DFT results

Formula & Symmetry & Functional & Remark & Result & experimental value \\
\hline
BaCu₄O₈Sr & Cmmm, #65 & r²SCAN & - & theoretical energy gap 0.91 eV & - \\
CuLa₂RbS₆ & C2/c, #15 & HSE & - & theoretical minimum vertical gap between the valence and conduction bands 2.46 eV & - \\
FeV₃Zr₂ & R3̄m, #166 & r²SCAN & - & heat of formation -0.05 eV/atom & - \\
O₃W & R3̄c, #167 & r²SCAN & - & volume per atom 13.1 A^3/atom & O3W (P21/c): volume = 13.24 Å³/atom (diffraction) \\
Co7Pt & Fmm2 & r²SCAN & - & volume per atom 11.4 A^3/atom & - \\
BaFe₂Sb₂ & I4/mmm, #139 & r2SCAN+rVV10 & - & heat of formation -0.40 eV/atom & - \\
B₂Ir & P6₃/mmc, #194 & r²SCAN & - & G 108 GPa; Young's modulus E 289 GPa & - \\
Cl₆FeMgMn & Pnn2, #34 & r2SCAN+U & the magnetic order is undecided & net magnetization 0.00 μB per atom & - \\
Ba₂NbO₆Pu & C2/m, #12 & r²SCAN & - & volume per atom 15.7 A^3/atom & - \\
Ba2CaTeO6 & Fm-3m & GGA-PBE & - & volume per atom 15.3 A^3/atom & - \\
scheelite-type BaO₄W & I4₁/a, #88 & PBE0 & - & volume per atom 16.9 A^3/atom & - \\
AcBi₂NiO₉Re & Pna2₁, #33 & r2SCAN+U & the magnetic order is undecided & largest atom-resolved magnetic moment 1.67 μB; saturation magnetization 0.12 T & - \\
Sr3Fe2O5Cl2 & I4/mmm & GGA-PBE & - & theoretical density 4.55 g cm⁻³; decomposition energy ΔE_d (compound minus competing phases) -15 meV atom⁻¹; cohesive energy E_c 4.95 eV/atom & - \\
N₂NbRb & I4̄2d, #122 & GGA-PBE & - & heat of formation -0.80 eV/atom & - \\
Li₃Ni₂Sc₃Sn₃ & I4̄m2, #119 & r²SCAN & - & volume per atom 17.1 A^3/atom & - \\
LaScAs & I4/mmm & GGA-PBE & - & theoretical density 5.69 g cm⁻³; decomposition energy ΔE_d (compound minus competing phases) 18 meV atom⁻¹; cohesive energy E_c 4.80 eV/atom; electronic DOS g(E_F) 1.25 per eV per atom & - \\